Calculations on Ti₆Al₂O in Fm3̄m with MS1 yield a volume of 15 Å³/atom.

Experimentally, BN (F-43m) has a volume of 5.91 Å³/atom (diffraction). With PET-MAD-S 1.6 (machine-learned potential), we obtain for w-BN a volume of 6 Å³/atom.

Calculations on MgZnO2 in P3m1 (+4.5% uniaxial strain along [0001]) with DFT-r2SCAN yield a volume of 12 Å³/atom.

With DFT (LDA), we obtain for Ge₅C in P3m1 a volume of 18 Å³/atom.

With DFT-PBEsol, we obtain for Ga₅N₄P in Imm2 a volume of 13 Å³/atom.

With PET-OMAD-S (machine-learned potential), we obtain for Na₂CaGeCl₆ in R3 ((0001)-plane biaxial strain: -2.25%) a volume of 25 Å³/atom.

With r²SCAN+D3(BJ), we obtain for ordered Sr₀.₅Ca₂.₅Ga₂As₄ in C2 a volume of 24 Å³/atom.

With DFT-HSE06, we obtain for AlB₂ in P6/mmm (under uniaxial strain of -1.2% in the [112̄0] direction) a volume of 8 Å³/atom.

In experiments on unstrained SrZnO2 (Pnma), the volume is 13.90 Å³/atom (diffraction). Calculations on SrZnO₂ in R3̄m ((101̄0)-plane biaxial strain: -2%) with vdW-DF yield a volume of 19 Å³/atom.

Measurements on unstrained Cu2ZnSnS4 (I-4) find a volume of 20.02 Å³/atom (293 K, diffraction). Calculations on kesterite Cu₂ZnSnS₄ (under uniaxial strain of +2% in the [001] direction) with SevenNet-l3i5 (machine-learned potential) yield a volume of 20 Å³/atom.

With r²SCAN-L, we obtain for MgLu₂HfO₆ in R3̄ a volume of 12 Å³/atom.

Calculations on Ba4H4At3Br in I4mm with optB86b-vdW yield a volume of 29 Å³/atom.

With DFT (LDA), we obtain for Ti₂WNi in P4/mmm a volume of 14 Å³/atom.

Measurements on Y2Si2O7 (C2/m) find a volume of 12.92 Å³/atom (280 K, diffraction). Calculations on Y₂Si₂O₇ in Fd3̄m with MACE-MPA-0 (machine-learned potential) yield a volume of 10 Å³/atom.

With DFT-HSE06, we obtain for MgSc2B6 in P6/mmm a volume of 10 Å³/atom.

Calculations on ordered Hf₀.₅Zr₀.₅RhAs in P4̄m2 with DFT-r2SCAN yield a volume of 19 Å³/atom.

With PBEsol+D3, we obtain for SnCl₃ in C2/m (under 4 GPa pressure) (remark: doubtful: the cells may differ in a second way, such as a distortion that only some of them made, so their differences needn't come from the stated change) a volume of 23 Å³/atom.

With DFT-r2SCAN, we obtain for BaCu2HfS4 in I222 (-1.2% uniaxial strain along [100]) a volume of 24 Å³/atom.

With DFT-r2SCAN, we obtain for Ba₃TaNbO₈ in R3m a volume of 17 Å³/atom.

Calculations on Y₂ScNiCu₂Al₃ in Amm2 with HSE12s yield a volume of 18 Å³/atom.

With DFT-PBEsol, we obtain for TiRuAl₂ in Fm3̄m a volume of 14 Å³/atom.

With SOGGA11, we obtain for CuAl3 in Pm-3n a volume of 16 Å³/atom.

With BEEF-vdW, we obtain for La2CoGa in R3m (remark: doubtful: it relaxed to a cell whose proportions differ from the given one's by over 8%) a volume of 27 Å³/atom.

Calculations on B2 CoAl with vdW-DF-cx yield a volume of 11 Å³/atom.